DFT results

formula	symmetry	case	theory	remark	result	experimental value
NbW5Mo4	P4/mmm	(110)-oriented surface, film thickness 8.9 Å	HISS	doubtful: it includes the strain energy of another functional's geometry	surface energy 3.75 J/m2	-
Sc5PtAu4	P4/mmm	(110)-oriented surface, film thickness 4.7 Å	r2SCAN+SOC	doubtful	density of states within about 0.2 eV of the Fermi level 0.838 states/eV per atom	-
La2Rh3Al	R-3m	neutral Al on the Rh site, 24 atoms/cell	r²SCAN	-	density of states within about 0.4 eV of the Fermi level 0.501 states/eV per atom	-
scheelite-type BaMoO4	I41/a	(001) surface, 6.3 Å film	LDA	-	electron affinity 2.70 eV	-
RhAg8	I4/mmm	(001)-oriented surface, film thickness 4.1 Å	N12	doubtful	density of states within about 0.2 eV of the Fermi level 0.550 states/eV per atom	-
TaPt4Zn3	P4/mmm	neutral Pt on the Zn site (site 2 of 2), pure-element reservoirs, 32-atom supercell	HSE	doubtful: it includes the strain energy of another functional's geometry	defect formation energy 1.17 eV	-
Li2VF6	P42/mnm	neutral Li vacancy, 36-atom cell	r²SCAN	-	net spin moment of the cell 3 μB; largest spin moment on one atom 0.834 μB	-
MgLa2Sn9	P4/mmm	As substituting for Sn (site 3 of 4), 1 in 18	r²SCAN	-	density of states within about 0.4 eV of the Fermi level 0.489 states/eV per atom	-
Rb2NbO3F	-	(100) slab, thickness ≈ 10 Å, K substituted for the outermost Rb	GGA-PBEsol	-	mean distance to the nearest neighbour 2.182 Å; height between the outermost atoms 8.363 Å; distance from a replaced site to the nearest atom of the rest of the film 2.635 Å	-
ScNi	Pm-3m	-	LDA	-	energy of formation -0.53 eV/atom	formation enthalpy = -89.3 kJ/mol (give or take 0.024, by direct synthesis calorimetry)
Ru5Co2	R-3m	-	PET-OMat-S (machine-learned potential)	-	bulk modulus 250 GPa	-
MgPd4As2	P1	neutral As vacancy (site 2 of 4), 28-atom cell, from the pure elements	r²SCAN	-	defect formation energy 1.28 eV	-
MgGa	P-6m2	-	PET-OMAD-S (machine-learned potential)	-	volume 19.1 Å³/atom	MgGa (I41/a): volume = 19.16 Å³/atom (diffraction)
HfPt4S4Se6	Cm	Te replacing Se (site 3 of 6), on 1 of 12 sublattice sites	r2SCAN+D3(BJ)	-	lattice constant a 31.07 Å; lattice constant b 3.660 Å; lattice constant c 5.742 Å; mean distance from the doped site to its 3 nearest neighbours 2.628 Å; change in volume per atom 0.978 %	-
Zr10FeSb5	C2	neutral Sb vacancy (next to 2 Fe and 8 Zr), 32-atom cell	GGA-PBEsol	doubtful	net spin moment of the cell 0.000 μB	-
W3MoS8	Pm	sheet, 1 layer	r2SCAN+D3(BJ)	-	cleavage energy 0.45 J/m2	-
TaSe2	R-3m	2D slab, 3L	rVV10	-	cleavage energy 0.48 J/m2	-
Ba3SrMg8	R3m	-	r²SCAN	-	lattice constant a 6.577 Å; lattice constant c 32.20 Å	-
Ti5In2Sb	I4/mmm	-	PET-OMAD-S (machine-learned potential)	-	energy of formation -0.32 eV/atom	-
SrSbS2I	P21/m	(010)-oriented surface, film thickness 10.5 Å	HSE	-	ionization energy 5.75 eV	-
TiVAl2	I4/mmm	-	GGA-PBEsol	-	density of states within about 0.4 eV of the Fermi level 0.723 states/eV per atom	-
Ba3MgO	Pm-3m	-	TM	-	density of states within about 0.4 eV of the Fermi level 0.969 states/eV per atom	-
Nb2S3	C2/m	-	r²SCAN	-	density of states within about 0.4 eV of the Fermi level 0.381 states/eV per atom	-
CaCuSn	P-62m	-	HSE	-	density of states within about 0.2 eV of the Fermi level 0.340 states/eV per atom	-
CaV2Ga4	I4/mmm	-	r²SCAN	-	volume 16.2 Å³/atom	-
ZrTiSnS6	-	sheet	HSE	-	electron affinity 5.62 eV	-
YVSe4	I41/a	-	r²SCAN	-	volume 25.2 Å³/atom	-
YAB (YAl3B4O12)	R32	Ge substituting for B (site 1 of 2), 1 in 8	mBJ	-	calculated gap between filled and empty levels 3.000 eV	-
Sr4MgZn3	Pmm2	Ca replacing Sr (next to 7 Zn), on 1 of 16 sublattice sites	r²SCAN	-	density of states within about 0.4 eV of the Fermi level 0.841 states/eV per atom	-
Hf4ZrSnN8	Amm2	-	mTASK	-	mean electron mass 0.49 m_e	-
K2CdSnS4	C2	(100)-oriented surface, film thickness 17.7 Å	r²SCAN	-	ionization energy 6.01 eV	-
LaScNi2Si2	P-3m1	(11-20)-oriented surface, film thickness 8.2 Å	r²SCAN	-	work function 3.79 eV	-